First-principles data

InAl<sub>3</sub>N<sub>4</sub> [No. 221] was studied in PBE+rVV10L, where its average volume per atom equals 10 Å³/atom.

SnHf<sub>3</sub>O<sub>8</sub> [No. 215] was studied in PET-OMat-S+D3(BJ) (machine-learned potential), where its average volume per atom equals 11 Å³/atom.

Within PBE, Sc<sub>2</sub>O<sub>3</sub> [No. 167] is found to have an average volume per atom of 12 Å³/atom. In the lab, Sc2O3 (Ia-3) shows a volume of 11.96 Å³/atom (diffraction).

Within PET-OMat-S (machine-learned potential), cubic SnCsBr<sub>3</sub> is found to have an average volume per atom of 41 Å³/atom.

Within LDA, CuK<sub>2</sub>F<sub>4</sub> [No. 69] (remark: not the ground state) is found to have an average volume per atom of 14 Å³/atom. Experimentally, CuK2F4 (I4/mmm) has a volume of 15.64 Å³/atom (diffraction).

MoW<sub>3</sub>O<sub>12</sub> [No. 75] (-1.2% (100) biaxial strain) was studied in PET-MAD-S 1.6 (machine-learned potential), where its average volume per atom equals 13 Å³/atom.

Within PBE, LaCoSb [P63/mmc] is found to have an average volume per atom of 24 Å³/atom.

ZrHf<sub>3</sub> [No. 25] (+1.2% (010) biaxial strain) was studied in PET-OMat-S (machine-learned potential), where its average volume per atom equals 23 Å³/atom.

Within PET-MAD-S 1.6 (machine-learned potential), In2GaAlP4 [I-4] is found to have an average volume per atom of 23 Å³/atom.

SnCsI<sub>2</sub>Br perovskite [No. 123] (-2% uniaxial strain parallel to [100]) was studied in PBEsol, where its average volume per atom equals 43 Å³/atom.

In<sub>2</sub>GaSb<sub>2</sub>Bi [No. 8] was studied in PBE, where its average volume per atom equals 35 Å³/atom.

W<sub>2</sub>InCuO<sub>8</sub> [No. 15] (+1% (001) biaxial strain) was studied in AM05, where its average volume per atom equals 12 Å³/atom. Experimentally, unstrained W2InCuO8 (C2/c) has a volume of 11.68 Å³/atom (diffraction).

Within PBEsol, HgSe<sub>2</sub> [No. 205] (remark: doubtful) is found to have an average volume per atom of 25 Å³/atom.

Within MACE-MPA-0 (machine-learned potential), NbPbBaKO<sub>6</sub> [No. 216] is found to have an average volume per atom of 15 Å³/atom.

Within PET-OMat-S (machine-learned potential), Sn3Si4Ge7 [Cm] is found to have an average volume per atom of 25 Å³/atom.

AuLiF<sub>6</sub> [No. 148] (-0.8% (0001) biaxial strain) was studied in r2SCAN, where its average volume per atom equals 12 Å³/atom.

HfGeTe<sub>4</sub> [No. 36] (+1.5% (010) biaxial strain) was studied in rev-vdW-DF2, where its average volume per atom equals 31 Å³/atom. When unstrained HfGeTe4 (Cmc21) is measured, the volume is 29.03 Å³/atom (290 K, diffraction).

Within PET-OMAD-S (machine-learned potential), BaAu5 [P6/mmm] (+1.5% uniaxial strain along [1-100]) is found to have an average volume per atom of 22 Å³/atom. In experiments on unstrained BaAu5 (P6/mmm), the volume is 21.23 Å³/atom (diffraction).

Within optB88-vdW, LaCa<sub>3</sub>Ge<sub>8</sub> [No. 115] is found to have an average volume per atom of 25 Å³/atom.

Ti<sub>4</sub>CN<sub>3</sub> [No. 166] (-0.75% (0001) biaxial strain) was studied in GFN1-xTB (tight binding), where its average volume per atom equals 9 Å³/atom.

LaSbTe [No. 129] (-0.8% (110) biaxial strain) was studied in PET-OMat-S (machine-learned potential), where its average volume per atom equals 31 Å³/atom.

Within PET-OMAD-S+D3(BJ) (machine-learned potential), Li<sub>5</sub>SbO<sub>5</sub> [No. 12] is found to have an average volume per atom of 9 Å³/atom. As measured, it has a volume of 9.64 Å³/atom (diffraction).

BiSr<sub>6</sub>Na<sub>2</sub>SbO<sub>12</sub> [No. 148] was studied in PBE, where its average volume per atom equals 15 Å³/atom.

Within SevenNet-l3i5 (machine-learned potential), Cu<sub>3</sub>NbLi<sub>4</sub>O<sub>8</sub> [No. 12] is found to have an average volume per atom of 10 Å³/atom.

Within r2SCAN, hcp La [No. 194] (-1.6% (0001) biaxial strain) is found to have an average volume per atom of 37 Å³/atom. Measurements on unstrained La (Fm-3m) find a volume of 37.03 Å³/atom (diffraction).

Within PET-OMAD-S (machine-learned potential), Nb<sub>3</sub>Ta<sub>3</sub>As<sub>2</sub>P<sub>4</sub> [No. 8] (-2% (001) biaxial strain) is found to have an average volume per atom of 16 Å³/atom.

Within PBE, Zn<sub>2</sub>CdMgS<sub>4</sub> [No. 6] is found to have an average volume per atom of 22 Å³/atom.

InSc<sub>3</sub>B<sub>2</sub>N<sub>6</sub> [No. 5] was studied in PET-MAD-S 1.6 (machine-learned potential), where its average volume per atom equals 12 Å³/atom.

Within PET-OMAD-S (machine-learned potential), Ga<sub>5</sub>Te<sub>3</sub>S<sub>2</sub> [No. 139] is found to have an average volume per atom of 22 Å³/atom.

NiAs-type SnPt [No. 194] was studied in PBE, where its average volume per atom equals 21 Å³/atom. In experiments on it, the volume is 19.81 Å³/atom (diffraction).

Within r2SCAN, In<sub>3</sub>CuNi<sub>2</sub> [No. 65] is found to have an average volume per atom of 17 Å³/atom.

MoWS<sub>3</sub>Se [No. 8] (+1.5% (100) biaxial strain) was studied in SevenNet-0+D3(BJ) (machine-learned potential), where its average volume per atom equals 18 Å³/atom.